First-principles data

Crystal	Symmetry	Method	Energy of formation [eV/atom]	measured
GaPtPd	No. 62	r2SCAN	-0.64	-
PdCaH	No. 51	r2SCAN	-0.61	-
cesium magnesium fluoride	No. 221	r2SCAN+rVV10	-3.52	-
Sn2AsBr	No. 166	r2SCAN+rVV10	-0.27	-
BH	Fmmm	r2SCAN	0.16	-
FeLi3NaH6	No. 166	r2SCAN	-0.36	-
CuNi2Mg3H3	No. 164	r2SCAN	-0.16	-
c-boron nitride	-	r2SCAN+D4	-1.37	formation enthalpy = -266.9 kJ/mol (powder, 298.15 K, fluorine bomb calorimetry)
LaAsS	Pnma	r2SCAN	-1.91	-
V4Nb5S	No. 38	r2SCAN	-0.19	-
ZnCd3Mg2Sc2	No. 115	r2SCAN	-0.28	-
ditantalum boride	No. 87	r2SCAN	-0.59	-
Bi2Pd3S2	No. 12	r2SCAN	-0.38	-
thallium(I) fluoride	No. 129	vdW-DF-cx	-1.71	TlF (rhomb, Pbcm): formation enthalpy = -325.5 kJ/mol (298 K)
CaAl2Te4	I-4	r2SCAN+rVV10	-0.87	-
CuMgSmAs2	No. 156	r2SCAN	-0.99	-